- rock-salt titanium carbide [Fm3̄m, No. 225]: LAK G_iso 196 GPa, orientation-averaged Young's modulus 470 GPa, effective isotropic Poisson ratio 0.200, elastic stiffness constant C11 534 GPa, elastic stiffness constant C12 125 GPa, elastic stiffness constant C13 125 GPa; vs experiment: shear modulus = 186 GPa (face centered cubic), Young's modulus = 460 GPa (cubic), Poisson's ratio = 0.19 (ceramic, 298 K, hot-pressed, pulse echo overlap), C11 = 512 GPa (single crystal), C12 = 113 GPa (cubic, single crystal, 298 K)
- rock-salt cerium monosulfide: optB88-vdW G_iso 51.5 GPa, orientation-averaged Young's modulus 127 GPa, effective isotropic Poisson ratio 0.230, elastic stiffness constant C11 226 GPa, elastic stiffness constant C12 4.3 GPa, elastic stiffness constant C13 4.3 GPa
- vanadium aluminum carbide MAX phase [P6₃/mmc, No. 194]: BLYP G_iso 117 GPa, orientation-averaged Young's modulus 280 GPa, effective isotropic Poisson ratio 0.196, elastic stiffness constant C11 299 GPa, elastic stiffness constant C12 62.1 GPa, elastic stiffness constant C13 93.5 GPa; vs experiment: shear modulus = 116 GPa (polycrystal, ultrasonic speeds of sound), Young's modulus = 283 GPa (211 MAX phase), Poisson's ratio = 0.2 (211 MAX phase)
- cobalt triantimonide skutterudite: B3LYP G_iso 61.7 GPa, orientation-averaged Young's modulus 146 GPa, effective isotropic Poisson ratio 0.185, elastic stiffness constant C11 176 GPa, elastic stiffness constant C12 27.8 GPa, elastic stiffness constant C13 27.8 GPa; vs experiment: shear modulus = 61 GPa (skutterudite, 298 K, 99% dense), Young's modulus = 148 GPa (ultrasound and nanoindentation), Poisson's ratio = 0.2 (skutterudite, 298 K, 99% dense)
- goslarite (ZnSO₄·7H₂O): SCAN G_iso 10.7 GPa, orientation-averaged Young's modulus 28.5 GPa, effective isotropic Poisson ratio 0.328, elastic stiffness constant C11 34.9 GPa, elastic stiffness constant C12 22.9 GPa, elastic stiffness constant C13 23.3 GPa
- CrAs [Pnma]: r²SCAN G_iso 67.6 GPa, orientation-averaged Young's modulus 166 GPa, effective isotropic Poisson ratio 0.231, elastic stiffness constant C11 183 GPa, elastic stiffness constant C12 69.6 GPa, elastic stiffness constant C13 69.8 GPa
- L12 ZrRh3 [Pm-3m]: OFR2 G_iso 124 GPa, orientation-averaged Young's modulus 316 GPa, effective isotropic Poisson ratio 0.276, elastic stiffness constant C11 352 GPa, elastic stiffness constant C12 176 GPa, elastic stiffness constant C13 176 GPa
- orthorhombic aluminum tungstate: HSE G_iso 43.8 GPa, orientation-averaged Young's modulus 108 GPa, effective isotropic Poisson ratio 0.236, elastic stiffness constant C11 100 GPa, elastic stiffness constant C12 27.1 GPa, elastic stiffness constant C13 29.7 GPa
- rock-salt AgCl [Fm-3m]: r²SCAN+D4 G_iso 8.55 GPa, orientation-averaged Young's modulus 24.3 GPa, effective isotropic Poisson ratio 0.424, elastic stiffness constant C11 76.4 GPa, elastic stiffness constant C12 41.8 GPa, elastic stiffness constant C13 41.8 GPa; vs experiment: shear modulus = 7.1 GPa, Young's modulus = 20 GPa, Poisson's ratio = 0.41 (cerargyrite), C11 = 59.2 GPa (rock-salt, single crystal, 300 K), C12 = 36.11 GPa (NaCl type, single crystal, 300 K)
- zircon gadolinium vanadate: r²SCAN G_iso 48.6 GPa, orientation-averaged Young's modulus 130 GPa, effective isotropic Poisson ratio 0.338, elastic stiffness constant C11 241 GPa, elastic stiffness constant C12 45.6 GPa, elastic stiffness constant C13 85.6 GPa
- rock-salt RbI [Fm-3m]: vdW-DF3-opt2 G_iso 5.87 GPa, orientation-averaged Young's modulus 15.2 GPa, effective isotropic Poisson ratio 0.296, elastic stiffness constant C11 33.1 GPa, elastic stiffness constant C12 2.1 GPa, elastic stiffness constant C13 2.1 GPa; vs experiment: shear modulus = 5.02 GPa (rock salt, 300 K, Hill average of measured single-crystal constants, ultrasonic pulse), Young's modulus = 13 GPa (polycrystal, 298 K), Poisson's ratio = 0.298 (rock salt, 300 K, Hill average of measured single-crystal constants, ultrasonic pulse), C11 = 25.6 GPa (single crystal, 298 K, adiabatic), C12 = 3.77 GPa (cubic, single crystal, 300 K)
- crednerite CuMnO₂: r²SCANh G_iso 46.6 GPa, orientation-averaged Young's modulus 125 GPa, effective isotropic Poisson ratio 0.343, elastic stiffness constant C11 136 GPa, elastic stiffness constant C12 59.7 GPa, elastic stiffness constant C13 89.2 GPa